At the HSEsol level, tetragonal Mg3TaPd4 (P4/mmm, tetragonal) (on the lattice of Mg3HfPd4) shows a calculated energy gap of 0.00 eV.
According to PBEsol, BaCaMo4O8 (Amm2) has an average volume per atom of 11.6 Å^3/atom.
At the r2SCAN level, monoclinic Al4N3P (Pm, monoclinic) shows a cell length a of 5.290 Å, a b of 3.278 Å, a lattice parameter c of 5.756 Å, a mass per unit volume of 3.009 g/cm^3, an average distance from each atom to its closest neighbor of 1.945 Å and a conventional unit-cell parameter β of 90.52 degrees.
At the HSE06 level, orthorhombic Cs3TaO2S2 (Imm2, orthorhombic) (on the lattice of Cs3VO2S2) shows a calculated direct gap E_g,dir of 4.236 eV.
According to r2SCAN, orthorhombic Ba2Zn4Al2SiGe (Amm2, orthorhombic) (-2.25% uniaxial strain along [001]) has a longest Ge bond length in the first coordination shell of 2.693 Å and a ⟨ε_⊥⟩ of 0.752 %.
At the PET-MAD-S 1.6 (machine-learned potential) level, tetragonal Zn5STe4 (I-4, tetragonal) shows a single-crystal elastic constant C44 of 35.10 GPa, a VRH Poisson's ratio of 0.280, a v_L (polycrystal) of 3.964 km s⁻¹, a v_t (polycrystal) of 2.190 km s⁻¹ and a Debye characteristic temperature from elastic data of 243.7 K.
According to PBEsol, In2GaTe3 (P-3m1) (+1% biaxial strain in the (0001) plane) has a ⟨σ_∥⟩ (tension positive) of 0.507 GPa.
At the r2SCAN level, Nb6IrPt (Pm-3) shows a formation enthalpy of -0.49 eV atom⁻¹.
At the PBEsol level, tetragonal BaMoO4 (barium molybdate(VI)) (I4_1/amd, tetragonal) (remark: doubtful) shows a hole effective mass (harmonic mean over directions) of 2.537 mₑ.
At the LDA level, hexagonal LiBa2AgP2 (P-6m2, hexagonal) shows an average volume per atom of 24.3 Å^3/atom.
At the LDA level, monoclinic GaAl3N3As (Pm, monoclinic) (+0.8% uniaxial strain along [100]) shows a D(E) averaged from about 0.2 eV below to about 0.2 eV above E_F of 0.074 states/eV per atom, an energy difference ΔE with respect to the unstrained lattice of 0.610 meV per atom and an applied uniaxial stress (σ > 0 for tension) of 1.915 GPa.
At the r2SCAN+rVV10 level, wolframite-type nickel tungsten oxide (+0.75% biaxial strain in the (010) plane) (remark: not the ground state) shows a maximum local spin moment of 1.675 μB, an energy difference ΔE with respect to the unstrained lattice of 1.110 meV per atom and a ⟨σ_∥⟩ (tension positive) of 2.233 GPa. Experimentally, NiWO4 (P2/c) has an ordered moment of 2.25 μB (for Ni, by neutron diffraction, on a single crystal).